{"formula": "Al6Fe2Ti3Zr", "sg": "R3m", "xc": "PET-OMat-S (machine-learned potential)", "bulk modulus [GPa]": 121}
{"formula": "In3AlAs2Bi2", "sg": "P3m1", "xc": "PET-OMat-S (machine-learned potential)", "bulk modulus [GPa]": 38}
{"formula": "LaRbSeTe", "sg": "R3m", "xc": "PET-OMAD-S (machine-learned potential)", "bulk modulus [GPa]": 28}
{"formula": "WZrTaSi6", "sg": "Fmm2", "xc": "GGA-PBEsol", "bulk modulus [GPa]": 182}
{"formula": "Rb2SeCl4Br2", "sg": "I4/mmm", "xc": "GGA-PBEsol", "bulk modulus [GPa]": 14}
{"formula": "Cd3SbClI2", "sg": "Pm", "xc": "GGA-PBEsol", "bulk modulus [GPa]": 16}
{"formula": "Al6N5P", "sg": "P31m", "xc": "GGA-PBEsol", "bulk modulus [GPa]": 172}
{"formula": "Ta2MgO6", "sg": "C2/m", "xc": "r²SCAN", "bulk modulus [GPa]": 123, "expt.": "Ta2MgO6 (P42/mnm): bulk modulus 205.8 GPa (powder, high-pressure synchrotron X-ray diffraction)"}
{"formula": "InAlLi2SeS3", "sg": "P1", "xc": "PET-OMat-S (machine-learned potential)", "bulk modulus [GPa]": 39}
{"formula": "GaIn2Sb3", "sg": "P3m1", "xc": "MACE-MPA-0 (machine-learned potential)", "bulk modulus [GPa]": 43}
{"formula": "Ni2ZrCd", "sg": "P4/mmm", "xc": "SevenNet-l3i5 (machine-learned potential)", "bulk modulus [GPa]": 115}
{"formula": "PbBaSe2", "sg": "R-3m", "xc": "PET-MAD-S 1.6 (machine-learned potential)", "bulk modulus [GPa]": 44}
{"formula": "RhY2", "sg": "Fm-3m", "xc": "SevenNet-0 (machine-learned potential)", "bulk modulus [GPa]": 77}
{"formula": "Ga3Zn3Sb2AsS3", "sg": "Cm", "xc": "GGA-PBEsol", "bulk modulus [GPa]": 62}
{"formula": "InRu3V2", "sg": "P4/mmm", "xc": "HSE", "bulk modulus [GPa]": 211}
{"formula": "Al7GaN4As4", "sg": "R3m", "xc": "PET-OMAD-S (machine-learned potential)", "bulk modulus [GPa]": 100}